{"compound": "trigonal titanium disulphide", "space_group": "P-3m1", "system": "ultrathin sheet, 1 layer", "method": "PBE+D3(BJ)", "cleavage energy [J m-2]": 0.53}
{"compound": "monoclinic ordered In0.5Ga0.5N", "space_group": "Cm", "method": "PBE+D3(BJ)", "theoretical bandgap [eV]": 0.40, "experiment": "In0.5Ga0.5N (alloy, wurtzite, P63mc): band gap 1.75 eV (film, 295 K, optical absorption)"}
{"compound": "monoclinic ordered NiGe0.5Si0.5(100) surface", "space_group": "P2_1", "system": "14.0 Å film", "method": "revPBE", "remark": "doubtful: it includes the strain energy of another functional's geometry", "surface formation energy [J m-2]": 0.55}
{"compound": "alpha-PbO2-type germanium(IV) oxide(100) surface", "space_group": "Pbcn", "system": "6.5 Å film", "method": "PBE+D3(BJ)", "theoretical Eg^dir [eV]": 2.176, "experiment": "bulk GeO2 (rutile, P42/mnm): band gap 4.6 eV"}
{"compound": "orthorhombic Al4GaInP6", "space_group": "C222", "method": "PBEsol", "volumetric mass density [g/cc]": 3.132, "nearest-neighbor distance averaged over all atoms [Å]": 2.378, "unit cell dimension a [Å]": 5.538, "cell length b [Å]": 16.54, "c [Å]": 5.538, "average distance between Ga and its 4 nearest neighbours [Å]": 2.359}
{"compound": "theta-aluminum(III) oxide(110) surface", "system": "8.6 Å film", "method": "PBE+D3(BJ)", "conduction band minimum below the vacuum level [eV]": 3.36, "experiment": "Al2O3 (amorphous): electron affinity 3 eV"}
{"compound": "orthorhombic NbVO4(100) surface", "space_group": "Imm2", "system": "6.0 Å film", "method": "PBE", "nearest-neighbor distance averaged over all atoms [Å]": 1.845, "height difference between the highest and lowest nuclei in the film [Å]": 5.229, "minimum nearest-neighbour distance [Å]": 1.817}
{"compound": "monoclinic Bi2Sb2Se3Te3(010) surface", "space_group": "Cm", "system": "4.2 Å film", "method": "PBE", "conduction band minimum below the vacuum level [eV]": 3.47}
{"compound": "tetragonal germanium disulphide", "space_group": "P4_2/nmc", "system": "ultrathin sheet, 2 layers", "method": "HSE06@PBE", "conduction band minimum below the vacuum level [eV]": 3.96}
{"compound": "rock-salt titanium(IV) carbide(001) surface", "space_group": "Fm-3m", "system": "12.9 Å film", "method": "r²SCAN", "average DOS within approximately ±0.2 eV of the Fermi level [states/eV per atom]": 0.132}
{"compound": "rhombohedral TaTiSi2", "space_group": "R-3m", "system": "neutral antisite titanium on the tantalum sublattice (TiTa), 28-atom cell, from the pure elements", "method": "PET-OMat-S (machine-learned potential)", "defect formation energy [eV]": -0.76}
{"compound": "SbInSeTe2", "system": "neutral Te-on-Se antisite in a sheet, 35-atom cell, from the pure elements", "method": "LDA", "remark": "doubtful: it includes the strain energy of another functional's geometry", "defect formation energy [eV]": 0.41}
{"compound": "hexagonal trisodium antimonide", "space_group": "P6_3/mmc", "method": "HSE03", "theoretical maximum bandgap in the neighbourhood of the Fermi energy [eV]": 0.937, "theoretical E_gap (HOMO-LUMO) [eV]": 0.937, "experiment": "band gap 1.1 eV (α)"}
{"compound": "cubic CuZnNi2(110) surface", "space_group": "Fm-3m", "system": "4.0 Å film", "method": "LDA", "theoretical bandgap [eV]": 0.00}
{"compound": "tetragonal TlCsClBr", "space_group": "P4mm", "system": "lead substituting for thallium (PbTl), 1 in 8", "method": "PBE", "remark": "doubtful", "substitution energy [eV]": 1.62}
{"compound": "HfSiO4", "space_group": "P2", "method": "r²SCAN", "E_form [eV/atom]": -3.23, "experiment": "HfSiO4 (hafnon (zircon structure), I41/amd): formation enthalpy -2050.6 kJ/mol (298 K, drop solution calorimetry)"}
{"compound": "rhombohedral ordered AlP0.5As0.5", "space_group": "R3m", "system": "neutral antisite phosphorus on the aluminum sublattice (PAl) (next to 1 As and 3 P), 28-atom cell, from the pure elements", "method": "LDA", "remark": "doubtful: it includes the strain energy of another functional's geometry", "defect formation energy [eV]": 2.85}
{"compound": "orthorhombic Ga2AlAs3(010) surface", "space_group": "Cmc2_1", "system": "3.5 Å film", "method": "r²SCAN", "theoretical bandgap [eV]": 2.42}
{"compound": "trigonal Cu4NaS3O", "space_group": "P3m1", "method": "PBE", "average volume per atom [Å³/atom]": 16.1}
{"compound": "Bi3SbS6", "system": "neutral Bi vacancy (site 3 of 3) in a sheet, 30-atom cell", "method": "r2SCAN+D4", "remark": "doubtful", "net spin magnetisation per cell [Bohr magnetons]": 1, "maximum site-projected spin moment [Bohr magnetons]": 0.143}
{"compound": "tetragonal NiRuTa4", "space_group": "I422", "method": "MACE-MPA-0 (machine-learned potential)", "isotropic shear modulus μ (Hill approximation) [GPa]": 63.63, "modulus of elasticity (Hill average) [GPa]": 174.8, "C11 [GPa]": 317.0, "C12 [GPa]": 209.8, "C13 [GPa]": 169.2, "C33 [GPa]": 343.4}
{"compound": "trigonal vanadium(IV) selenide", "space_group": "P-3m1", "method": "PBE+D3(BJ)", "net magnetization [Bohr magnetons per atom]": 0.16}
{"compound": "orthorhombic copper silver sulfide(100) surface", "space_group": "Cmcm", "system": "7.8 Å film", "method": "PBE", "conduction band minimum below the vacuum level [eV]": 3.89}
{"compound": "tetragonal VTa2C3", "space_group": "I4/mmm", "system": "scandium substituting for tantalum (Sc_Ta), 25% Sc", "method": "PBEsol", "average DOS within approximately ±0.4 eV of the Fermi level [states/eV per atom]": 0.423}